Crystal; Symmetry; System; Theory; Remark; Calculated smallest direct gap [eV]; expt.
wurtzite CuCl; P6_3mc, hexagonal; -; B3LYP; -; 2.114; CuCl (γ, F-43m): band gap 3.39 eV
rock-salt LiCl; Fm-3m, cubic; (110)-plane biaxial strain: +1.5%; DFT (PBEsol); -; 6.177; unstrained LiCl (Fm-3m): band gap 9.5 eV (approximate, exciton absorption not clearly separated, optical absorption)
SnSi5Ge6; Pmm2, orthorhombic; uniaxial strain ε = -0.5% along [100]; DFT (PBEsol); doubtful: the gap is so narrow that the bands may be crossed or inverted; 0.149; -
HfSnS2Se2; P3m1, trigonal; -; PBE0@PBE; -; 2.833; -
Ga2InBN4; Pm; -; HSE06@PBE; -; 2.485; -
ordered Mg0.2Zn0.8O; Cm, monoclinic; -; HSE06@PBE; -; 2.783; Mg0.2Zn0.8O (alloy, Fm-3m): smallest direct gap 4.73 eV (film, abstract says band gap)
ordered Ge0.5Sn0.5I2; -; 2D form, ε_biax = +0.75% in plane; HSE06+D3(BJ); -; 3.029; -
lead bismuth tantalum oxide Pb2BiTaO6; Amm2, orthorhombic; -; HSE06@PBE; -; 2.862; -
zinc-blende CdTe; F-43m; -; HSE06 hybrid DFT; -; 1.168; band gap 1.44 eV (β, 300 K)
tin lead oxide SnPbO2; Cmc2_1, orthorhombic; -; HSE06@PBE; -; 2.458; -
ordered HfS0.25Se1.75; Cm, monoclinic; (100)-plane biaxial strain: +2.4%; PBE0@PBE; -; 1.952; -
TiSiC2; P3m1; -; GW (G0W0@PBEsol); -; 1.844; -
wurtzite ZnSe; P63mc; -; r2SCAN meta-GGA; -; 1.999; band gap 2.8 eV (wurtzite, 300 K, direct)
ScCu2GaO4; P-3m1; on the lattice of ScCu2InO4; GW (G0W0@PBE); -; 2.307; -
GeBiSbTe4; -; 2D form, -1.5% uniaxial strain along the shortest lattice vector; HSE06@PBE; -; 0.918; -
CdPbS2; P-4m2; -; HSE06@PBE; -; 1.898; -